First-principles data

Formula, Space group, Case, experiment, Theory, Remark, Highest zone-center phonon [cm⁻¹]
rhombohedral LaRbK2I6, "R3, No. 146", -, -, r2SCAN, without LO-TO splitting, 132
hexagonal Nb4B2SnSe, "P-6m2, No. 187", keeping the Nb4B2SnS lattice, -, HSE06, without LO-TO splitting, 682
ZrSi2-type hafnium digermanide, -, -2% [001] uniaxial strain, -, PBEsol, without LO-TO splitting, 249
tetragonal Ga4BAs5, "I-4m2, No. 119", -, -, GFN1-xTB (tight binding), without LO-TO splitting, 512
monoclinic ordered Mg0.25Cd0.25Hg0.5S, "Cm, No. 8", -, -, SevenNet-l3i5 (machine-learned potential), without LO-TO splitting, 307
tetragonal YGeS, "P4/nmm, No. 129", -, -, PET-MAD-S 1.6 (machine-learned potential), without LO-TO splitting, 274
tetragonal PdMg2, "I4/mcm, No. 140", -, -, SevenNet-l3i5 (machine-learned potential), without LO-TO splitting, 243
Mo2IrNi, Cmmm, -, -, PBEsol, without LO-TO splitting, 233
KNbO3, P4mm, -1% uniaxial strain along [001], "unstrained KNbO3 (orthorhombic perovskite, Amm2): highest zone-centre phonon 601 cm⁻¹ (ceramic, Raman)", PBEsol, without LO-TO splitting, 570
rhombohedral cesium hexafluorobromate(V) (CsBrF6), "R-3m, No. 166", +2.25% biaxial strain parallel to (11-20), "unstrained CsBrF6 (R-3): highest zone-centre phonon 562 cm⁻¹ (powder, Raman)", r2SCAN, without LO-TO splitting, 558
Mg6SiO8, Fm-3m, -, -, r2SCAN, without LO-TO splitting, 664
CuPd2Sn, Fm-3m, on the lattice of HfPd2Sn, -, PET-OMat-S (machine-learned potential), without LO-TO splitting, 117
orthorhombic Fe2YLaGe2Si4, "Amm2, No. 38", keeping the LaYRu2Ge2Si4 lattice, -, PBEsol, without LO-TO splitting, 389
C40 CrSi2, P6222, -, "highest zone-centre phonon 456 cm⁻¹ (single crystal, 295 K, circularly polarised Raman)", PBEsol, without LO-TO splitting, 483
rhombohedral MoTa4, "R-3m, No. 166", -, -, MACE-MPA-0 (machine-learned potential), without LO-TO splitting, 177
berndtite (stannic sulfide), "P-3m1, No. 164", strained +2.25% in shear between [0001] and [11-20], "unstrained SnS2 (P-3m1): highest zone-centre phonon 339 cm⁻¹ (single crystal, room-temperature far-infrared reflectivity)", r²SCAN+D3(BJ), without LO-TO splitting, 345